## SnCdS2 [P-3m1, #164]
DFT-r2SCAN results
remark: without LO-TO splitting
highest optical phonon frequency at Γ: 244 1/cm

## ZrRhGa [P-6m2]
DFT-HSE06 results
remark: without LO-TO splitting
highest optical phonon frequency at Γ: 248 1/cm

## Ir2NbVO8 [Pmmm, #47]
PET-OMat-S (machine-learned potential) results
remark: without LO-TO splitting
highest optical phonon frequency at Γ: 734 1/cm

## ordered HfSnS3.5Se0.5 [P3m1, #156]
PET-OMAD-S+D3(BJ) (machine-learned potential) results
remark: without LO-TO splitting
highest optical phonon frequency at Γ: 353 1/cm

## Ag2PbS3 [Cc, #9]
PET-OMat-S (machine-learned potential) results
remark: without LO-TO splitting
highest optical phonon frequency at Γ: 267 1/cm

## niobium(IV) sulfide, isolated sheet
GFN1-xTB (tight binding) results
remark: without LO-TO splitting
highest optical phonon frequency at Γ: 357 1/cm

## MnFe5Al4 [P4/mmm]
SevenNet-l3i5 (machine-learned potential) results
remark: without LO-TO splitting
highest optical phonon frequency at Γ: 342 1/cm

## carbon dioxide [P42/mnm, #136], at 2 GPa
DFT (LDA) results
remark: without LO-TO splitting
highest optical phonon frequency at Γ: 2396 1/cm
expt.: CO2 (alpha-CO2 (cubic), Pa-3): highest zone-centre phonon 2344 cm⁻¹ (film, 65 K, infrared transmission spectroscopy)

## FePd3Au [Cmcm, #63]
EAM (force field) results
remark: without LO-TO splitting
highest optical phonon frequency at Γ: 208 1/cm

## BaWPO6 [P312, #149]
MACE-MPA-0 (machine-learned potential) results
remark: without LO-TO splitting
highest optical phonon frequency at Γ: 734 1/cm

## C18Br6 [Fdd2, #43], at 1.5 GPa
r²SCAN+D3(BJ) results
remark: without LO-TO splitting
highest optical phonon frequency at Γ: 2227 1/cm

## La4PtO8 [Cmmm, #65]
PET-OMAD-S (machine-learned potential) results
remark: without LO-TO splitting
highest optical phonon frequency at Γ: 654 1/cm

## CoPt [Amm2, #38]
PET-OMat-S (machine-learned potential) results
remark: without LO-TO splitting
highest optical phonon frequency at Γ: 213 1/cm

## Rb2KNF6 [Fm-3m]
PET-MAD-S 1.6 (machine-learned potential) results
remark: without LO-TO splitting
highest optical phonon frequency at Γ: 482 1/cm

## Ta4CrMn3 [P4/mmm, #123]
PET-OMat-S (machine-learned potential) results
remark: without LO-TO splitting
highest optical phonon frequency at Γ: 297 1/cm

## TiPt3Li2 [Cmmm, #65]
PET-OMAD-S (machine-learned potential) results
remark: without LO-TO splitting
highest optical phonon frequency at Γ: 466 1/cm

## La6In2SnGe [F222]
SevenNet-0 (machine-learned potential) results
remark: without LO-TO splitting
highest optical phonon frequency at Γ: 129 1/cm

## NaInAsH [P63mc, #186]
DFT-PBEsol results
remark: without LO-TO splitting
highest optical phonon frequency at Γ: 1474 1/cm

## KInF3 [R-3, #148]
DFT-PBEsol results
remark: without LO-TO splitting
highest optical phonon frequency at Γ: 449 1/cm

## Cu5Sn4 [I4/mmm, #139]
PET-MAD-S 1.6 (machine-learned potential) results
remark: without LO-TO splitting
highest optical phonon frequency at Γ: 190 1/cm

## CrPt12 [Im-3, #204]
SevenNet-l3i5 (machine-learned potential) results
remark: not the ground state; without LO-TO splitting
highest optical phonon frequency at Γ: 218 1/cm

## TaZrW2C3 [R3m, #160]
PET-OMat-S (machine-learned potential) results
remark: without LO-TO splitting
highest optical phonon frequency at Γ: 655 1/cm

## Ti2Ni4SnGa [P4/mmm, #123]
DFT-PBEsol results
remark: without LO-TO splitting
highest optical phonon frequency at Γ: 271 1/cm

## Ca2ScBiO6 [Fm-3m]
DFT-PBEsol results
remark: without LO-TO splitting
highest optical phonon frequency at Γ: 807 1/cm